First-principles data

Within PBE, a sheet of Pt1 S2 Se4 Sn2 (Cm, no. 8) (1 layer) is found to have a calculated energy gap of 1.1 eV.

a Mo3 N2 W1(100) slab (Imm2, no. 44) (8.4 Å film) was studied in PBE, where its calculated energy gap equals 0.0 eV.

an O4 Sn1 Ti1(100) slab (I-4m2, no. 119) (7.7 Å film) was studied in HSE03, where its calculated energy gap equals 4.0 eV.

Measurements on bulk ZrO2 (P21/c) find a band gap of 5.5 eV. a m-zirconia(010) slab (10.5 Å film) was studied in PBE, where its calculated energy gap equals 2.0 eV.

In the lab, bulk ZnTe (F-43m) shows a band gap of 2.26 eV. The (110) face of ZnTe (zinc telluride) (8.7 Å film) was studied in HSE06@PBE, where its calculated energy gap equals 2.5 eV.

Within LDA, S4 Sn1 Ta1 (P2/m, no. 10) is found to have a calculated energy gap of 0.0 eV.

Sc2In4O9 (Cm) was studied in PBEsol, where its calculated energy gap equals 1.8 eV.

Within HSE06, an Al1 N2 Sc1(110) slab (P4/mmm, no. 123) (8.6 Å film) is found to have a calculated energy gap of 2.5 eV.

Within LDA, a L10 PtZn(110) slab (8.1 Å film) is found to have a calculated energy gap of 0.0 eV.

Na₃AsS₄ (sodium thioarsenate) (P-42₁c, no. 114) was studied in PBEsol, where its calculated energy gap equals 1.4 eV.

In experiments on bulk CdSnO3 (Pnma), the band gap is 3.0 eV (powder). Within PBE+D3, the (100) surface of CdSnO3 (C2/m) (17.4 Å film) is found to have a calculated energy gap of 0.8 eV.

Within HSE06@PBE, a sheet of Bi2Sb2SeS3Te2 (Pm) (2 layers) is found to have a calculated energy gap of 1.2 eV.